DFT results

With r2SCAN meta-GGA, we obtain for P2AsSe2 (space group C2/m) (remark: doubtful: it includes the strain energy of another functional's geometry) a formation energy from the elements of 0.07 eV per atom.
Calculations on A15 Nb with vdW-DF3-opt1 yield an atomic volume of 18.0 A^3/atom. When Nb (Im-3m) is measured, the volume is 18.56 Å³/atom (diffraction).
With HSE06 hybrid DFT, we obtain for MnCoC₂ (space group Amm2, No. 38) (at p = 6 GPa) a bulk modulus B of 296 GPa.
Calculations on Nb2ReS3Se3 (space group Cm) with rVV10 yield an atomic volume of 20.7 A^3/atom.
With r2SCAN meta-GGA, we obtain for Zr₂W₃TiC₆ (space group P4mm, No. 99) (+1% (100) biaxial strain) a lattice parameter c of 13.50 Å, a mass per unit volume of 10.46 g/cc, an average nearest-neighbour interatomic distance of 2.189 Å, a shortest Zr–X distance (X in the first shell) of 2.242 Å, a longest Zr bond length in the first coordination shell of 2.324 Å and a strain along the (100) plane normal of -0.724 %.
Calculations on VAg₆In (space group P4/mmm, No. 123) with MACE-MPA-0 (machine-learned potential) (remark: not the ground state) yield a formation energy from the elements of 0.16 eV per atom.
Calculations on Ta₃Co₃Cu₄ (space group P3m1, No. 156) with DFT-LDA (remark: doubtful: it includes the strain energy of another functional's geometry) yield a formation energy from the elements of 0.34 eV per atom.
With rVV10, we obtain for Ti₂NbMoSe₈ (space group Cm, No. 8) (+1.5% equibiaxial strain in (100), other strain components zero) a magnetization M of 0.08 μB/atom.
With r2SCAN meta-GGA, we obtain for CdHgZn₂S₄ (space group Ama2, No. 40) a directionally averaged hole effective mass (harmonic mean) of 0.356 m_0 and a total-energy difference E − E(ordered I4̄) of 17.74 meV/atom.
Calculations on SrSc₂S₃O (space group Cmc2₁, No. 36) (+2.25% equibiaxial strain in (001), other strain components zero) with HSE06 hybrid DFT yield a calculated minimum direct band gap of 2.529 eV, an energy relative to the unstrained structure of 7.543 meV/atom and an average in-plane stress (σxx + σyy)/2 (tensile > 0) of 2.316 GPa.
With HSE06 hybrid DFT, we obtain for Sc₂OsPd (space group P4/mmm, No. 123) (constrained to the Sc₂OsNi lattice) a calculated band gap Eg of 0.00 eV.
Calculations on Li₃SbO₄ (space group C2/m, No. 12) with DFT (PBEsol) yield a θD^el of 468.9 K.
Calculations on SiC (space group P4̄m2, No. 115) (-0.5% (001) biaxial strain) with BLYP yield a DOS within ~0.2 eV of EF of 0.259 states/eV per atom.
Calculations on Hg4SeS (space group R-3m) with TASK yield a DOS within ~0.4 eV of EF of 0.260 states/eV per atom.
With HISS, we obtain for WPt2Cd (space group P4/mmm) a DOS within ~0.4 eV of EF of 0.368 states/eV per atom.
With DFT (PBEsol), we obtain for Rh₁₀SnGe₅ (space group Pm, No. 6) a DOS within ~0.4 eV of EF of 0.544 states/eV per atom.